Simulation summary

SrPdCuGe2 [I-4m2] by revTPSS -> formation energy from the elements -0.55 eV per atom
SrPd2Sn2 [I4/mmm] by PET-OMAD-S (machine-learned potential) -> formation energy from the elements -0.70 eV per atom
Mo2CrMn3 [R-3m], +1% biaxial strain in the (0001) plane by MACE-MPA-0 (machine-learned potential) -> E(ε) − E(0) 2.651 meV per atom, mean biaxial stress (tension positive) 3.227 GPa
Sc2C [P63/mmc] by r²SCAN -> ρλ figure of merit for c-axis transport 89.38 10⁻¹⁶ Ω m², energy relative to the R-3m phase 46.41 meV per atom
Ba3Bi2Se6 [R-3m] by mTASK -> reciprocal of the direction-averaged inverse hole effective mass 0.609 m0
anti-ThCr2Si2-type Er2BiO2 [I4/mmm] by AM05+U -> net magnetization 1.12 μB per atom
Na2ThSb2 [P-3m1] by HSE06 -> lowest zone-centre optic mode frequency (negative when imaginary) 87.96 cm-1
V2Zn5Pt [C222] by HSE06 -> net magnetization 0.57 μB per atom
WC-type MoP, +0.5% biaxial strain parallel to (0001) by HSE06 -> computed band gap 0.00 eV; vs experiment: unstrained MoP (P-6m2): band gap = 0 eV (a metal, no gap)
GaAlNP [P2221] by PBEsol (remark: without LO-TO splitting) -> highest optical phonon frequency at Γ 549 cm-1
La3CoSn [Pm-3m] by SevenNet-l3i5 (machine-learned potential) -> bulk modulus K 47 GPa
BaSrBi2O2S3 [Cm] by MACE-MPA-0 (machine-learned potential) -> mean atomic volume 24.7 Å³ per atom
Sc2GaN3 [P21/m], in the unit cell of Sc2InN3 by r²SCAN -> computed band gap 1.30 eV
Lu2BiAsO8 [C2], -2.4% biaxial strain in the (001) plane by r²SCAN -> mean atomic volume 11.7 Å³ per atom
TeSe2 [C2], at 8 GPa by r²SCAN+D3(BJ) -> mean atomic volume 23.3 Å³ per atom
SrZnSbH [P3m1] by r²SCAN -> reciprocal of the direction-averaged inverse hole effective mass 0.195 m0